Calculated properties

Ca4Sb3 (#220) by r2SCAN+rVV10 → formation energy from the elements -1.2 eV per atom
KTO (#221) by HSEsol, of the electrons alone, at long wavelengths → RI 2.136, birefringence Δn 0.000; vs experiment: refractive index = 2.24 (cubic, single crystal, at 623 nm)
europium oxyiodide (#129) by r2SCAN+rVV10 → atomic volume 24 Å³/atom; vs experiment: volume = 24.41 Å³/atom (diffraction)
Mo3Sb7 (Im-3m), (111) surface by DFT-r2SCAN → work function Φ 4.5 eV
Pd15PtSn4 (#123) by DFT-r2SCAN → shear modulus of elasticity 56 GPa, elastic modulus 151 GPa
pyrite-type magnesium ditelluride by DFT-HSE06 → calculated smallest direct band-gap energy E_g,dir 1.89 eV
ordered GeTe0.25Se0.75 (#31), germanium antisite on the tellurium site by r2SCAN+rVV10, against HSE06's band edges → acceptor ionization energy 0.16 eV, deepest defect level measured from the nearest band edge 0.19 eV
CdGaSbS (Pca21) by r2SCAN+rVV10 → ρ 5.25 g/cm³, energy relative to competing phases 29 meV/atom, cohesive energy (E_coh) 3.01 eV per atom
Ti2Sn (P63/mmc) by DFT-r2SCAN → formation energy from the elements -0.4 eV per atom
IPdTe (#131) by DFT-r2SCAN → K_0 30 GPa
CrVO4-type indium(III) phosphate by DFT-HSE06 → calculated band gap 4.5 eV; vs experiment: band gap = 3.8 eV
Ga41Mo8 (#148), ion: H, by: interstitial, directions: 1 by r2SCAN (on a learned potential's structures, which DFT didn't relax again where its forces were small, with any size correction from that potential's own relaxations) → diffusion barrier of interstitial hydrogen along the most favourable path 0.37 eV
AgGaTe3Zn (#122) by derived from HSE06, and from the study of doping limits (r2SCAN, against HSE06's band edges) → separation of the n-type and p-type Fermi-level pinning energies 0.68 eV
ordered Mg0.5Hg0.5Se (#31) by r2SCAN+rVV10 → atomic volume 27 Å³/atom
Bi2OSe2 (001) (#129) by r2SCAN+rVV10 → electron affinity (semilocal DFT) 4.45 eV, ionisation energy I at the semilocal level 5.34 eV
FeO9Rh2Sr4 (10-10) (#150) by DFT-r2SCAN → ΔE_ads(CO) at a metal/metalloid cation site -0.40 eV
ordered ZnSiSb0.5As1.5 (#5), germanium-for-antimony substitution by the study of a defect (r2SCAN, against HSE06's band edges) → defect formation enthalpy at mid-gap E_F under the growth conditions most favourable to the defect 0.14 eV
As2CaMg2 (0001) (#164) by DFT-r2SCAN → E_surf 0.7 J m-2
KLiO (#129) by r2SCAN+rVV10 → K_0 50 GPa
lead metaantimonate (#62), spin-restricted by DFT-r2SCAN → atomic volume 13 Å³/atom; vs experiment: PbSb2O6 (P-31m): volume = 14.49 Å³/atom (diffraction)
quaternary Heusler MnCoNiSn (F-43m), (110) surface, slab: large by DFT-r2SCAN → H adsorption energy (r2SCAN) -0.82 eV, ΔE_ads(CO) at the r²SCAN level -1.88 eV, ΔE(H*) − ΔE(CO*) computed with r2SCAN 1.06 eV
Al2Sc (010) (#65) by DFT-r2SCAN → E_surf 1.2 J m-2
Bi2GaO5 (C2/c), (111) surface by DFT-r2SCAN (remark: perhaps lowered by a distortion) → E_surf 0.5 J m-2
Be15CuO16 (#8) by DFT-r2SCAN → shear modulus of elasticity 140 GPa, elastic modulus 346 GPa